DFT results

compound	space group	system	theory	result	measured
tetragonal scheelite BiVO4	I41/a	-1% uniaxial strain along [001]	GW (G0W0@r²SCAN)	computed min. direct gap 3.503 eV	-
Be2Cd2Se3S	Cm, no. 8	-	HSE06	computed min. direct gap 2.448 eV; hole effective mass (harmonic mean over directions) 0.409 m_e	-
Pb2CdSn2S5	R-3m, no. 166	+1.5% biaxial strain in the (0001) plane, other dimensions held	r²SCANh	computed min. direct gap 0.863 eV; ΔE vs. the undeformed cell 4.774 meV atom⁻¹; average in-plane stress (tensile positive) 2.024 GPa	-
AgSeO3	P21/m, no. 11	-	HISS	computed min. direct gap 3.478 eV	-
MgCdSSe	R3m, no. 160	-2.25% biaxial strain in the (0001) plane	HSE06	computed min. direct gap 2.252 eV; ΔE vs. the undeformed cell 8.428 meV atom⁻¹; average in-plane stress (tensile positive) -2.250 GPa	-
lead(II) oxide (PbO)	Pnma, no. 62	at 2 GPa	HSE06	computed min. direct gap 2.576 eV	PbO (P4/nmm) at ambient pressure: smallest direct gap 2.84 eV (300 K, optical absorption)
sphalerite zinc telluride	-	-2.4% uniaxial strain along [110]	HSE06	computed min. direct gap 2.160 eV	unstrained ZnTe (F-43m): band gap 2.3 eV (300 K)
Sr2Ca2SbBiO	I4mm, no. 107	+1% uniaxial strain along [001]	MS-PBEl	computed min. direct gap 1.161 eV	-
InGa2BAs3P	Cm, no. 8	-	r²SCAN+SOC	computed min. direct gap 0.291 eV	-
Bi2SnSe5	P1, no. 1	-	HSE06+D3(BJ)	computed min. direct gap 1.837 eV	-
Ga3P2As	P3m1, no. 156	+1.5% biaxial strain in the (0001) plane	r²SCAN0	computed min. direct gap 2.817 eV	-
HfTiN2S	I4mm	-1% biaxial strain in the (001) plane	HSE06	computed min. direct gap 1.753 eV	-
Ag2Al2Se3Te	C2	-3% biaxial strain in the (001) plane	MN15	computed min. direct gap 3.605 eV	-
CsRbLi2Zn2O4	C222, no. 21	+1% uniaxial strain along [001]	HSE06	computed min. direct gap 4.076 eV	-
ordered Mg0.25Zn0.75O	P3m1, no. 156	-	HSE06	computed min. direct gap 2.918 eV	Mg0.25Zn0.75O (alloy, P63mc): band gap 3.83 eV (film, optical absorption)
LiYSe2	P4/mmm, no. 123	-	GW (G0W0@r²SCAN)	computed min. direct gap 1.427 eV	-
CsRbLiRhBr6	P3m1, no. 156	+3% biaxial strain in the (11-20) plane	mBEEF	computed min. direct gap 2.206 eV	-
InGa3P2Sb2	Amm2	-	HSE06	computed min. direct gap 0.341 eV; hole effective mass (harmonic mean over directions) 0.110 m_e; Hill shear modulus 37.94 GPa; Hill Young's modulus EH 94.72 GPa; Poisson's ratio νH in the Hill approximation 0.248; HV (empirical estimate) 5.729 GPa	-
Ba2LuPO6	Fm-3m, no. 225	on the lattice of Ba2LuSbO6	DD-r²SCANH	computed min. direct gap 5.307 eV	-
SrCaZrPbO6	R3, no. 146	+0.8% uniaxial strain along [1-100]	r²SCAN+rVV10	computed min. direct gap 3.097 eV	-
In3GaAlAs5	R3m, no. 160	on the lattice of In3GaAlP5	HSE06	computed min. direct gap 1.042 eV	-
HfTiSe4	C2/m	-	HSE06	computed min. direct gap 0.458 eV	-
NaLi2P	R3m, no. 160	-	B3PW91	computed min. direct gap 1.651 eV	-
Cd4Hg4S7Se	P3m1, no. 156	-	DSH	computed min. direct gap 1.206 eV	-